Calculated properties

ordered SrSe$_{0.25}$Te$_{0.75}$ (Cmmm), +1.2% uniaxial deformation along [100] | hybrid DFT (HSE06) | calculated band gap: 2.45 eV
C$_4$H$_{12}$F$_4$O$_2$Te$_2$Pb$_2$ (P$\bar{1}$), at 4.5 gigapascals | r2SCAN+rVV10 | calculated band gap: 3.30 eV
TaNb$_2$W$_4$Ru (R$\bar{3}$m) | DFT-PBEsol | calculated band gap: 0.00 eV
Ga$_4$AlBAs$_4$Sb$_2$ (Cm) | HSEsol | calculated band gap: 1.07 eV
ZrFeCo$_4$ (F$\bar{4}$3m), (001)-plane biaxial strain: -3.6% | hybrid DFT (HSE06) | calculated band gap: 0.00 eV
C$_5$H$_{14}$ClN$_3$ (P2$_1$/c), at 8 gigapascals | DSH | calculated band gap: 7.55 eV
CoPtNi$_3$Al$_3$ (Amm2), under biaxial strain of +1.5% in the (010) plane, other dimensions fixed | hybrid DFT (HSE06) | calculated band gap: 0.00 eV
CoCuSb$_3$ (P6$_3$mc) | LAK | calculated band gap: 0.00 eV
Hg2TlAlCl4 (Cm) | hybrid DFT (HSE06) | calculated band gap: 2.03 eV
Ti<sub>2</sub>I<sub>5</sub>Br (Amm2) | PBEsol+DMFT | calculated band gap: 0.00 eV
Mn$_3$CdO$_4$ (R$\bar{3}$m) | LDA+U | calculated band gap: 0.16 eV
lutetium pyrosilicate (Lu$_2$Si$_2$O$_7$) (Fd$\bar{3}$m), with the lattice vectors of Sc$_2$Si$_2$O$_7$ | hybrid DFT (HSE06) | calculated band gap: 7.13 eV; vs measured: unstrained Lu2Si2O7 (C2/m): optical gap 7.15 eV (10 K, exciton peak in synchrotron VUV luminescence excitation)
In$_2$GaAl$_2$BAs$_6$ (P1), Cm site ordering, fraction of unlike pairs = 30% | PBE0 | calculated band gap: 1.35 eV
lead diiodide (PbI$_2$) (Pnma) | evGW@r2SCAN | calculated band gap: 3.32 eV; vs measured: PbI2 (P-3m1): band gap 2.55 eV (a direct gap, at about 4 K, from the exciton series)
ZnS2C2Se6F6 (R-3), at 8 GPa | r2SCAN-L | calculated band gap: 0.00 eV
Nb5Pb (Cmmm) | BEEF-vdW | calculated band gap: 0.00 eV
Ca$_4$HgTe$_4$S (Immm) | evGW0@r2SCAN | calculated band gap: 1.14 eV
TaNiGa (F-43m) | rSCAN | calculated band gap: 0.46 eV
Zr$_4$N$_3$ (Cmmm) | hybrid DFT (HSE06) | calculated band gap: 0.00 eV
Mg2MnCl6 (C2/m), spins ferromagnetic | r2SCAN+rVV10 | calculated band gap: 3.06 eV
Mn3Pb (Pm-3m) | TM (remark: not the ground state) | calculated band gap: 0.00 eV
changchengite (IrBiS), -3.6% uniaxial deformation along [001] | DD-r2SCANH | calculated band gap: 1.21 eV
molybdenum diphosphide (MoP$_2$) (Cmc2$_1$), at 6 gigapascals | HISS | calculated band gap: 0.00 eV; vs measured: MoP2 (orthorhombic Cmc21) at ambient pressure: band gap 0 eV (metallic, no gap)
Ca$_3$Co$_2$O$_6$ (R$\bar{3}$c) | hybrid DFT (HSE06) | calculated band gap: 2.16 eV; vs measured: Ca3Co2O6 (R-3c): band gap 1.55 eV (film, 100 nm, optical absorption)
Pt2PdSe6 (P-31m), P-31m order with 67% unlike pairs | DFT (LDA) | calculated band gap: 0.00 eV
CaCo$_2$As$_2$ (I4/mmm) | hybrid DFT (HSE06) | calculated band gap: 0.00 eV
SrPb$_2$SnTe$_4$ (P4/mmm), shear strain of +0.75% between the [110] and [001] directions | DFT-PBEsol | calculated band gap: 0.58 eV
NbSeS (P3m1) | GFN1-xTB (tight binding) | calculated band gap: 0.00 eV
monoclinic zinc tungstate | HSEsol | calculated band gap: 4.26 eV
ordered Cu$_2$Zn$_{0.5}$Cd$_{0.5}$SnS$_4$ (C2), (001)-plane biaxial strain: +2% | hybrid DFT (HSE06) | calculated band gap: 1.28 eV
Y$_2$Ga$_4$AlBN$_8$ (Amm2) | hybrid DFT (HSE06) | calculated band gap: 2.40 eV
V2Sn2S3Se5 (P3m1), no spin | rev-vdW-DF2 | calculated band gap: 0.00 eV